Computed values

MgGeO3 (Cm); rigid-ion Morse (force field); volume: 10.9 Å^3/atom [experiment: MgGeO3 (C2/c): volume = 10.88 Å³/atom (293 K, diffraction)]
orthorhombic ordered TaAs0.5P0.5 (Imm2); SevenNet-0 (machine-learned potential); volume: 16.9 Å^3/atom
orthorhombic ordered PtGe0.5Si0.5 (Pmn21); PET-OMat-S (machine-learned potential); volume: 16.1 Å^3/atom
L10 PdPt (P4/mmm); GGA-PBE; volume: 15.4 Å^3/atom